formula & space group & method & magnetic moment [μ_B/atom] & observed \\
\hline
σ-nickel pyrophosphate & P2₁/c, no. 14 & r2SCAN+U & 0.00 & - \\
Ba₂NiUO₆ & Fm3̄m, no. 225 & r2SCAN+U & 0.20 & - \\
CrPSeS3 & C2/m & r2SCAN+rVV10 & 0.00 & - \\
LaMn₂O₅ & Pbam, no. 55 & r2SCAN+U & 0.00 & - \\
La₆BiO₁₂ & R3̄, no. 148 & DFT (r2SCAN) & 0.05 & - \\
CoFeO(PO₄) & Pnma, no. 62 & r2SCAN+U & 0.00 & - \\
AgB₂S₄O₁₆ & P1̄, no. 2 & DFT (r2SCAN) & 0.04 & - \\
O1-cobalt dioxide & - & r2SCAN+U+rVV10 & 0.00 & - \\
CaCoOS & P6₃mc, no. 186 & DFT (r2SCAN) & 0.00 & - \\
Co₂FeSi & Fm3̄m, no. 225 & DFT (r2SCAN) & 1.50 & saturation moment per atom = 1.492 μB (L2_1 Heusler, 5 K, SQUID magnetometry) \\
MnTaO₄ & P1̄, no. 2 & r2SCAN+U & 0.00 & - \\
La₃WO₇ & P2₁/m, no. 11 & r2SCAN+U & 0.00 & - \\
SrCr₂As₂ & I4/mmm, no. 139 & DFT (r2SCAN) & 0.00 & - \\
Sr₂AlWO₆ & I4/mmm, no. 139 & r2SCAN+U & 0.00 & - \\
pyrochlore bismuth ruthenate & - & DFT (r2SCAN) & 0.00 & - \\
FeTiTaO₆ & P4₂nm, no. 102 & r2SCAN+U & 0.00 & - \\
BiNiO3 & R3 & r2SCAN+U & 0.00 & - \\
GdZrF7 & P21 & DFT (r2SCAN) & 0.00 & - \\
Mn(NO3)2 & Pa-3 & r2SCAN+U & 0.00 & - \\
Cr₂UO₆ & P3̄1m, no. 162 & r2SCAN+U & 0.00 & - \\
CaV₃O₇ & Pnma, no. 62 & r2SCAN+U & 0.00 & - \\
Ca₃LaTi₄O₁₂ & Pm, no. 6 & r2SCAN+U & 0.05 & - \\
filled skutterudite UFe₄P₁₂ & - & DFT (r2SCAN) & 0.12 & saturation moment per atom = 0.112 μB (filled skutterudite, single crystal, 1.9 K, magnetisation reached at 3 T) \\
manganese phosphorus triselenide & R3̄, no. 148 & r2SCAN+rVV10 & 0.00 & - \\